{"formula": "Nb₄BN₂", "sg": "Cmcm", "case": "(130) facet", "xc": "r2SCAN", "electron work function [eV]": 3.68}
{"formula": "Ca2CoPd2Si", "sg": "C2/m", "case": "(11-1) surface, no spin", "xc": "PBEsol", "electron work function [eV]": 3.36}
{"formula": "ThCo3", "sg": "Cmcm", "case": "(100) surface", "xc": "r2SCAN", "electron work function [eV]": 3.42}
{"formula": "NiAs-type NiTe", "sg": "P63/mmc", "case": "(10-11) surface, no spin", "xc": "r2SCAN", "electron work function [eV]": 4.66}
{"formula": "Ta₂Mo₂C₃ (tantalum molybdenum carbide)", "sg": "R3̄m", "case": "(101̄7) facet", "xc": "r2SCAN", "electron work function [eV]": 3.87}
{"formula": "CaCo2N2", "sg": "P-3m1", "case": "(10-10) surface", "xc": "r2SCAN", "electron work function [eV]": 2.36}
{"formula": "L12 Mn₃Ir", "case": "(221) facet", "xc": "r2SCAN", "electron work function [eV]": 4.24}
{"formula": "diruthenium phosphide (Ru₂P)", "sg": "Fm3̄m", "case": "(211) facet", "xc": "r2SCAN", "electron work function [eV]": 4.57}
{"formula": "Pa₂ZnSi₂ (protactinium zinc silicide)", "sg": "P4/mbm", "case": "(100) facet", "xc": "r2SCAN", "electron work function [eV]": 4.01}
{"formula": "Ta4CoC2", "sg": "Cmcm", "case": "(130) surface", "xc": "r2SCAN", "electron work function [eV]": 4.42}
{"formula": "TiVTe2", "sg": "P63/mmc", "case": "(11-20) surface", "xc": "r2SCAN+rVV10", "electron work function [eV]": 4.31}
{"formula": "Cr₃Te₄ (chromium telluride)", "sg": "C2/m", "case": "(101) facet", "xc": "r2SCAN", "electron work function [eV]": 4.75, "lab value": "Cr3Te4 (C2/m): work function 5.49 eV (film, 7 nm, synchrotron photoemission)"}
{"formula": "Y₂CrNiSi₄ (yttrium chromium nickel silicide)", "sg": "Pmmn", "case": "(112) facet", "xc": "r2SCAN", "electron work function [eV]": 3.86}
{"formula": "Pd2CuHg", "sg": "P4/mmm", "case": "(001) surface", "xc": "r2SCAN", "electron work function [eV]": 4.27}
{"formula": "Nb₄CrC₄ (niobium chromium carbide)", "sg": "I4/m", "case": "(001) facet, without spin polarization", "xc": "PBEsol", "electron work function [eV]": 3.98}
{"formula": "ordered PtIn₁.₅Al₀.₅", "sg": "Ibam", "case": "(411) facet", "xc": "r2SCAN", "electron work function [eV]": 4.17}